DFT results

According to DFT (r2SCAN), C6H5FN2O2 in P21/c, monoclinic (remark: doubtful) has a harmonic average of the effective mass of holes over crystal directions of 3.842 m0.
At the DFT-PBEsol level, C4H10Cl2N6O4Zn in P21/c, monoclinic (pressure: 8 GPa) shows a lowest optical phonon frequency at Γ (imaginary shown as negative) of 61.33 cm^-1, a one-third of the trace of the high-frequency dielectric tensor of 3.328 and a polarization-averaged long-wavelength refractive index of 1.824.
At the DFT (LDA) level, N (nitrogen) in P63/mmc, hexagonal (remark: doubtful) shows an electron band mass of 1.54 m0.
At the MACE-MPA-0 (machine-learned potential) level, Ta2Ti3C2N3 in P3m1 shows an E_f of -0.9 eV atom⁻¹.
According to DFT (r2SCAN), chalcopyrite CdSnP2 in I-42d has a harmonic average of the effective mass of holes over crystal directions of 0.154 m0.
At the SevenNet-l3i5 (machine-learned potential) level, eta-AuSn4 in Ccce (+1.2% uniaxial strain along [100]) shows an average volume per atom of 26 Å³/atom. As measured, unstrained AuSn4 (Aea2) has a volume of 24.84 Å³/atom (diffraction).
At the MACE-MPA-0 (machine-learned potential) level, Cu2CdGeS3Te in Cm, monoclinic shows an average volume per atom of 22 Å³/atom.
At the DFT-PBEsol level, Na2CN2 (disodium cyanamide) in C2/m, monoclinic (+2% biaxial strain parallel to (001)) shows a harmonic average of the effective mass of holes over crystal directions of 2.861 m0, an energy relative to the unstrained structure of 2.217 meV per atom and an average in-plane stress (tensile positive) of 1.407 GPa.
At the DFT-PBEsol level, BaCo6As2 in P4/mmm (+2.4% biaxial strain in the (001) plane, other dimensions held) shows a magnetic moment per atom of 0.9 μ_B/atom.
According to TASK, TiPt4SSe9 in P3m1, trigonal has a computed E_gap of 0.0 eV.
According to MACE-MPA-0 (machine-learned potential), PbMg2Cl6 in P-31m has a second-order elastic constant C44 of 17.44 GPa, a Poisson's ratio (Voigt–Reuss–Hill average) of 0.298, an isotropic aggregate VP of 3.916 km s⁻¹, a transverse elastic wave velocity in the polycrystal of 2.099 km s⁻¹ and a Debye temperature from elastic constants of 235.1 K.
According to PET-OMAD-S (machine-learned potential), Ta2Nb2VN5 in P-6m2, hexagonal has a lowest optical phonon frequency at Γ (imaginary shown as negative) of 81.69 cm^-1.
At the rev-vdW-DF2 level, HfS3 (hafnium trisulfide) in Cmcm, orthorhombic (-1% biaxial strain parallel to (010)) shows an average volume per atom of 20 Å³/atom.
At the GW (G0W0 from r2SCAN) level, ordered Mg0.25Hg0.75S in R3m, rhombohedral shows a computed E_gap of 0.7 eV.
At the DFT-PBEsol level, rhombohedral BiAlO3 in R3c, rhombohedral shows a second-order elastic constant C44 of 71.80 GPa, a Poisson's ratio (Voigt–Reuss–Hill average) of 0.257, an isotropic aggregate VP of 5.407 km s⁻¹, a transverse elastic wave velocity in the polycrystal of 3.092 km s⁻¹ and a Debye temperature from elastic constants of 459.9 K.
At the rev-vdW-DF2 level, Ca2SOCl2 in C2, monoclinic (remark: without LO-TO splitting) shows a highest phonon wavenumber at q = 0 (without LO–TO splitting) of 691 cm^-1.